Calculated properties

compound  space group  system  method  remark  result  measured
Janus PtSSe  P3m1  sheet, 4 layers  rev-vdW-DF2  doubtful  EA 5.9 eV  -
GaIn$_{2}$B$_{3}$N$_{3}$P$_{3}$  P31m  neutral P$_{i}$, calculated in a cell of 36 atoms  vdW-DF-C09  -  theoretical energy gap between occupied and unoccupied states 0.000 eV  -
anatase IrO2  I41/amd  (110) surface, 5.5 Å film  r2SCAN meta-GGA  -  specific surface energy 1.7 J m⁻²  -
SnGeSeS3  Pm  -  DFT-LDA  -  atomic volume 21 Å3/atom  -
Sr2LaTaAs4  C2/m  (100) surface, 21.4 Å film  DFT (PBE)  -  specific surface energy 1.1 J m⁻²  -
AgCo$_{3}$ intermetallic  Pm$\bar{3}$m  (111) face, film 8.5 angstroms in thickness  DFT (PBE)  -  electron work function 4.8 eV  -
scandium gallium aluminum nitride ScGaAlN$_{3}$  Imm2  -  DFT (PBEsol)  -  atomic volume 10 Å3/atom  -
indium aluminum nitride In$_{5}$AlN$_{6}$  P3m1  neutral Vac$_{In}$ (site 1 of 5), calculated in a cell of 36 atoms  DFT (PBE)  -  M$_{tot}$ per cell 2.993 Bohr magnetons; largest single-site spin moment (m$_{max}$) 0.652 Bohr magnetons  -
rubidium palladium selenide Rb$_{2}$Pd$_{3}$Se$_{4}$  Fddd  Au$_{Pd}$ (site 2 of 2), 1/12 substitution  r2SCAN meta-GGA  -  a 6.393 angstrom; b-axis lattice constant 11.25 angstrom; length of lattice vector c 27.70 angstrom; mean distance between the dopant and its 4 nearest neighbours 2.597 angstrom; change in average atomic volume 0.889 %  -
TaWMo  Amm2  (010) surface, 4.5 Å film  r2SCAN meta-GGA  -  nearest-neighbor distance averaged over all atoms 2.627 angstrom; slab thickness between the outermost nuclei 2.320 angstrom; separation of the closest pair of atoms 2.516 angstrom  -
ordered Ta$_{0.5}$Nb$_{0.5}$Se$_{4}$ (110) surface  P422  film 8.3 angstroms in thickness  PET-OMat-S (machine-learned potential)  -  specific surface energy 0.0 J m⁻²  -
cristobalite-type boron arsenate  I$\bar{4}$  -  DFT (PBEsol)  -  a 4.522 angstrom; length of lattice vector c 6.809 angstrom  a = 4.468, c = 6.81 Å (H0_7)
Pb2ScTaO6  Amm2  neutral Ta-on-Pb antisite, 30-atom cell  DFT (PBE)  doubtful  M$_{tot}$ per cell 0.353 Bohr magnetons; largest single-site spin moment (m$_{max}$) 0.099 Bohr magnetons  -
rhombohedral Sb  R-3m  neutral N interstitial, 32-atom cell  DFT (PBE)  -  largest atomic shift in the host crystal 0.598 angstrom  -
BiCa$_{6}$SiN$_{2}$  Fm$\bar{3}$m  neutral Vac$_{Ca}$, 40-atom supercell, referenced to the pure elements  rev-vdW-DF2  doubtful: it includes the strain energy of another functional's geometry  formation energy 4.0 eV  -
TiAu$_{2}$ intermetallic  I4/mmm  -  DFT (PBE)  -  DOS within ~0.2 eV of E$_{F}$ 0.589 states/eV per atom; average Fermi velocity 2.484 10⁵ m/s; spin polarization ratio near the Fermi energy 43.55 %; largest single-site spin moment (m$_{max}$) 0.399 Bohr magnetons  -
TiWNi$_{4}$ intermetallic  C2/m  -  PET-OMat-S (machine-learned potential)  -  atomic volume 12 Å3/atom  -
In2AlGaP2As2  Fmm2  Sn substituting for Al, 1 in 4  PET-OMat-S (machine-learned potential)  -  energy of substitution 1.2 eV  -
indium monoarsenide (InAs)  R$\bar{3}$m  +0.8% biaxial strain in the (111) plane  rSCAN  -  DOS within ~0.4 eV of E$_{F}$ 0.496 states/eV per atom  -
WTe2  Pmn21  sheet, 2 layers  DFT-LDA  -  electron work function 4.6 eV  WTe2 (Pmn21): work function 4.9 eV ((001) face, laser ARPES)
SnGeO4  Cmmm  -  SCAN  doubtful: it includes the strain energy of another functional's geometry  heat of formation -1.8 eV per atom  -
GeBi$_{2}$Te$_{4}$  R3m  As$_{Te}$ (next to 6 Bi), with 6.25% arsenic  r2SCAN+rVV10  -  a 4.286 angstrom; length of lattice vector c 41.93 angstrom; mean distance between the dopant and its 6 nearest neighbours 3.070 angstrom; change in average atomic volume -2.644 %  -
ordered SrTe$_{0.75}$Se$_{0.25}$  Pm$\bar{3}$m  -  rSCAN  doubtful: it includes the strain energy of another functional's geometry  heat of formation -2.1 eV per atom  -
body-centered cubic strontium (311) surface  -  film 6.5 angstroms in thickness  AM05  doubtful  DOS within ~0.2 eV of E$_{F}$ 0.705 states/eV per atom  -